compound  space group  functional  result  measured
RbSn  P42/n  r²SCAN  volume 44 Å3/atom  RbSn (I41/acd): volume 41.50 Å³/atom (295 K, diffraction)
AgAl2Cl7  C2  r2SCAN+rVV10  ΔHf -1.6 eV per atom  -
ZrTlB  P-6m2  r²SCAN  magnetic moment 0.0 μ_B/atom  -
tetragonal BaPt2Be2 intermetallic  I4/mmm  PBE  ΔHf -0.5 eV per atom  -
trigonal Mn5AsTe8  P3m1  r2SCAN+rVV10  maximum on-site magnetic moment 4.35 μ_B; μ_0M_s 0.00 T; energy change from FM to the most stable non-FM ordering -145 meV per magnetic atom  -
AlPO4  R-3m  r2SCAN+rVV10  ΔHf -2.8 eV per atom  AlPO4 (phase not stated): formation enthalpy -1733 kJ/mol (298 K)
orthorhombic Co2AgSeCl3  P2221  r²SCAN  volume 26 Å3/atom  -
Na3BS3  R-3c  PBE  ΔHf -0.9 eV per atom  -